Calculated properties

[r2SCAN] TaW3 (space group Immm, No. 71): thermal expansion at 300 K (a) = 4.6 ppm/K, thermal expansion at 300 K (b) = 4.8 ppm/K, thermal expansion at 300 K (c) = 4.0 ppm/K
[r2SCAN] MoO12Y6 (space group R-3, No. 148): thermal expansion at 300 K (a) = 9.6 ppm/K, thermal expansion at 300 K (b) = 9.6 ppm/K, thermal expansion at 300 K (c) = 7.0 ppm/K
[r2SCAN] C4Ti3V (space group Cmmm, No. 65): thermal expansion at 300 K (a) = 6.6 ppm/K, thermal expansion at 300 K (b) = 7.4 ppm/K, thermal expansion at 300 K (c) = 6.4 ppm/K
[r2SCAN] BaGd2O4 (space group Pnma, No. 62): thermal expansion at 300 K (a) = 13.3 ppm/K, thermal expansion at 300 K (b) = 8.6 ppm/K, thermal expansion at 300 K (c) = 8.5 ppm/K
[r2SCAN] InN2Sc3 (space group P63/mmc, No. 194): thermal expansion at 300 K (a) = 8.9 ppm/K, thermal expansion at 300 K (b) = 8.9 ppm/K, thermal expansion at 300 K (c) = 7.5 ppm/K
[r2SCAN] pseudowollastonite-type strontium metasilicate: thermal expansion at 300 K (a) = 10.5 ppm/K, thermal expansion at 300 K (b) = 11.5 ppm/K, thermal expansion at 300 K (c) = 8.9 ppm/K
[r2SCAN] alpha-silicon nitride: thermal expansion at 300 K (a) = 1.2 ppm/K, thermal expansion at 300 K (b) = 1.2 ppm/K, thermal expansion at 300 K (c) = 1.2 ppm/K [experimental value: linear thermal expansion coefficient = 3.61 10⁻⁶/K (α, in the basal plane, 273 to 1273 K), linear thermal expansion coefficient = 3.12 10⁻⁶/K (along c, 293 to 1273 K, high-temperature X-ray powder diffraction)]
[r2SCAN] Bi2Ca4O9 (space group P-3c1, No. 165): thermal expansion at 300 K (a) = 7.3 ppm/K, thermal expansion at 300 K (b) = 7.3 ppm/K, thermal expansion at 300 K (c) = 10.6 ppm/K
[r2SCAN+U] FeO (iron(II) oxide) (space group C2/c, No. 15): thermal expansion at 300 K (a) = 14.0 ppm/K, thermal expansion at 300 K (b) = 8.2 ppm/K, thermal expansion at 300 K (c) = 12.9 ppm/K [experimental value: FeO (Fm-3m): linear thermal expansion coefficient = 12.2 10⁻⁶/K (mean value), linear thermal expansion coefficient = 12 10⁻⁶/K]
[r2SCAN] MgZn3O4 (space group Cm): thermal expansion at 300 K (a) = 3.3 ppm/K, thermal expansion at 300 K (b) = 4.8 ppm/K, thermal expansion at 300 K (c) = 5.6 ppm/K
[r2SCAN+rVV10] PtSbSr (space group P-6m2, No. 187): thermal expansion at 300 K (a) = 5.7 ppm/K, thermal expansion at 300 K (b) = 5.7 ppm/K, thermal expansion at 300 K (c) = 25.0 ppm/K
[r2SCAN] chalcopyrite magnesium silicon phosphide (space group I-42d, No. 122): thermal expansion at 300 K (a) = 8.4 ppm/K, thermal expansion at 300 K (b) = 8.4 ppm/K, thermal expansion at 300 K (c) = -5.4 ppm/K
[r2SCAN] As4Be2GeSn (space group I-4, No. 82): thermal expansion at 300 K (a) = 6.0 ppm/K, thermal expansion at 300 K (b) = 6.0 ppm/K, thermal expansion at 300 K (c) = 7.1 ppm/K
[r2SCAN] Al2AsCuSe2 (space group I-4m2, No. 119): thermal expansion at 300 K (a) = 5.6 ppm/K, thermal expansion at 300 K (b) = 5.6 ppm/K, thermal expansion at 300 K (c) = 10.5 ppm/K
[r2SCAN+rVV10] F2OTe (space group P21, No. 4): thermal expansion at 300 K (a) = 7.2 ppm/K, thermal expansion at 300 K (b) = 60.0 ppm/K, thermal expansion at 300 K (c) = -5.8 ppm/K
[r2SCAN] Y2SiO5 (yttrium orthosilicate) (space group P21/c, No. 14): thermal expansion at 300 K (a) = 5.7 ppm/K, thermal expansion at 300 K (b) = 13.9 ppm/K, thermal expansion at 300 K (c) = 3.9 ppm/K [experimental value: Y2SiO5 (C2/c): linear thermal expansion coefficient = 8 10⁻⁶/K (approximate value); Y2SiO5 (phase not stated): linear thermal expansion coefficient = 6.67 10⁻⁶/K (ceramic, 298 to 1723 K)]
[r2SCAN] farringtonite magnesium phosphate: thermal expansion at 300 K (a) = 1.3 ppm/K, thermal expansion at 300 K (b) = 14.2 ppm/K, thermal expansion at 300 K (c) = 4.3 ppm/K [experimental value: linear thermal expansion coefficient = 7.97 10⁻⁶/K (farringtonite, Mg3(PO4)2-I, 293 K, high-temperature powder XRD)]
[r2SCAN] W2N (ditungsten nitride) (space group P63/mmc, No. 194): thermal expansion at 300 K (a) = 6.0 ppm/K, thermal expansion at 300 K (b) = 6.0 ppm/K, thermal expansion at 300 K (c) = 2.1 ppm/K
[r2SCAN] In6O12W (space group R-3, No. 148): thermal expansion at 300 K (a) = 5.7 ppm/K, thermal expansion at 300 K (b) = 5.7 ppm/K, thermal expansion at 300 K (c) = 9.4 ppm/K
[r2SCAN] BaGeZn (space group P63/mmc, No. 194): thermal expansion at 300 K (a) = 13.5 ppm/K, thermal expansion at 300 K (b) = 13.5 ppm/K, thermal expansion at 300 K (c) = 17.8 ppm/K
[r2SCAN] C40 chromium disilicide: thermal expansion at 300 K (a) = 8.0 ppm/K, thermal expansion at 300 K (b) = 8.0 ppm/K, thermal expansion at 300 K (c) = 6.5 ppm/K [experimental value: linear thermal expansion coefficient = 14.58 10⁻⁶/K (in the basal plane, 295 to 800 K, powder X-ray diffraction), linear thermal expansion coefficient = 7.51 10⁻⁶/K (along c, 295 to 800 K, powder X-ray diffraction)]
[r2SCAN] Hf3Si2 (space group P4/mbm, No. 127): thermal expansion at 300 K (a) = 6.6 ppm/K, thermal expansion at 300 K (b) = 6.6 ppm/K, thermal expansion at 300 K (c) = 7.9 ppm/K
[r2SCAN] Gd3O6Sc (space group R-3, No. 148): thermal expansion at 300 K (a) = 7.4 ppm/K, thermal expansion at 300 K (b) = 7.4 ppm/K, thermal expansion at 300 K (c) = 5.4 ppm/K
[r2SCAN] Cu3O5Sr2 (space group Cmmm, No. 65): thermal expansion at 300 K (a) = 9.5 ppm/K, thermal expansion at 300 K (b) = 4.3 ppm/K, thermal expansion at 300 K (c) = 21.0 ppm/K